Simulation summary

We ran r2SCAN+rVV10 on BaWS4 (I-4) and found that its formation energy is -1.25 eV/atom. When Ba3Al2Si2 (Immm) is calculated with PBE, the volume is 31.5 Å³/atom. Measurements on it find a volume of 29.86 Å³/atom (diffraction). We ran r2SCAN on the Ba-Pd-Bi compound Ba<sub>2</sub>PdBi (Fm-3m) and found that its net magnetic moment is 0.00 μB/atom. When cubic NaBrO3 (No. 198) is calculated with HSE06, the calculated least direct gap is 6.35 eV. We ran r2SCAN on interstitial H in SmIr2Si2 (I4/mmm) (remark: 4f moments left out) and found that its binding energy of one added H atom is -0.63 eV, its volume that one added H atom takes up is 1.9 Å³ and its change of the cell's net moment with one H atom added is 0.00 μB. We ran r2SCAN on AsRuSe (P2<sub>1</sub>/c) and found that its net magnetic moment is 0.00 μB/atom. When a neutral H monovacancy in Rb<sub>3</sub>CaH<sub>5</sub> (rubidium calcium hydride) (P4/mmm) is calculated with r2SCAN, the energy of a vacancy of the most electronegative element is 0.86 eV and the change of the net moment by a vacancy is 1 μB. When the (001) surface of LaOBr (P4/nmm) is calculated with r2SCAN+rVV10, the surface energy is 0.24 J/m2. When Ca2LaSbO6 (P21/c) is calculated with r2SCAN, the volume is 14.0 Å³/atom. We ran r2SCAN on a neutral Se vacancy in Cs2Cu2TiSe4 (P42/mcm) and found that its change of the net moment by a vacancy is 0.00 μB. When the HO-Si-Si-Cl surface dimer (ε = +1%) is calculated with PBE, the strain and crowding energy is 0.05 eV per dimer and the ionisation energy is 4.96 eV. We ran r2SCAN+rVV10 on NaAgBr<sub>2</sub> (sodium silver bromide) (R-3m) and found that its formation energy is -1.10 eV/atom.